Simulation summary

We ran r²SCAN+rVV10 on BaSrBi3 (Pnna) and found that its cell volume per atom is 36.8 Å³/atom. When CsSeF7 (R3) is calculated with HSE06, the calculated E_g (direct) is 2.02 eV. When Cs3OCl (Cmcm) is calculated with r²SCAN, the cell volume per atom is 35.0 Å³/atom. In the lab, Cs3OCl (Pnma) shows a volume of 34.30 Å³/atom (diffraction). We ran r²SCAN+U+rVV10 on Cs3Fe2Cl9 (P63/mmc) and found that its maximum atomic magnetic moment μ_max is 4.01 μB, its volume magnetization μ_0M is 0.00 T and its E(lowest non-FM order) − E(FM) is -5 meV per magnetic atom. Experiment gives it an ordered moment of 4.23 μB (hexagonal, for Fe, 1.6 K, powder neutron diffraction). When LiAgO2 (P42/mmc) is calculated with r²SCAN, the calculated E_g (direct) is 1.44 eV. We ran HSE06 on magnesium dimolybdate (C2) and found that its cell volume per atom is 26.7 Å³/atom. In the lab, MgMo2O7 (P21/c) shows a volume of 15.68 Å³/atom (diffraction). When baddeleyite-type tantalum oxide nitride is calculated with HSE06, the calculated band-gap energy is 3.13 eV. Measurements on it find a band gap of 2.4 eV. When LaPtSb (F-43m) is calculated with PBE, the calculated density is 9.36 g cm⁻³, the signed distance to the hull of all other phases (positive above) is 19 meV atom⁻¹, the cohesion energy is 5.31 eV/atom and the density of states at the Fermi energy is 0.00 per eV per atom. When LaMn2SiC (Cmcm) is calculated with r²SCAN, the calculated density is 6.00 g cm⁻³, the signed distance to the hull of all other phases (positive above) is 41 meV atom⁻¹, the cohesion energy is 4.93 eV/atom and the density of states at the Fermi energy is 0.40 per eV per atom. When thallium bismuth diselenide (R-3m) is calculated with optB86b-vdW, the calculated band-gap energy is 0.10 eV. We ran HSE06 on BeF2 (P6222) and found that its calculated band-gap energy is 10.43 eV. We ran r²SCAN on Fe(OH)2F (P1) and found that its magnetic moment is 0.00 μB/atom. When Fe2CoGe (P4/nmm) is calculated with r²SCAN, the shear modulus G is 76 GPa and the elastic modulus (E) is 199 GPa. When Ni5B (Cmcm) is calculated with r²SCAN, the formation energy per atom is -0.09 eV/atom. We ran r²SCAN on SrZn2 (Cmcm) (no spin) and found that its formation energy per atom is -0.02 eV/atom. When rocksalt rubidium iodide (Fm-3m) is calculated with r²SCAN+rVV10, the cell volume per atom is 48.7 Å³/atom. When it is measured, the volume is 49.47 Å³/atom (diffraction). We ran r²SCAN+rVV10 on RbSb2 (C2/m) and found that its cell volume per atom is 37.3 Å³/atom. When lithium monoarsenide (P21/c) is calculated with HSE06, the calculated E_g (direct) is 1.24 eV. When EuIr2Si2 (I4/mmm) is calculated with PBE, the calculated band-gap energy is 0.00 eV. Experiment gives it a band gap of 0 eV (a metal, no gap). We ran HSE06 on ordered BiI0.5Br0.5 (C2/m) and found that its calculated E_g (direct) is 1.07 eV. In the lab, BiI0.5Br0.5 (alloy, C2/m) shows a band gap of 0.1 eV (77 K, laser ARPES on cleaved). When Bi3Ni4S3 (P21/m) is calculated with r²SCAN+rVV10, the magnetic moment is 0.00 μB/atom. When CH3PCl3 (P1) is calculated with r²SCAN+D4, the calculated E_g (direct) is 3.53 eV. When chromous oxide (C2/m) is calculated with r²SCAN+U, the volume magnetization μ_0M is 0.00 T. We ran HSE06 on NaMgCl3 (R-3) and found that its calculated E_g (direct) is 6.87 eV.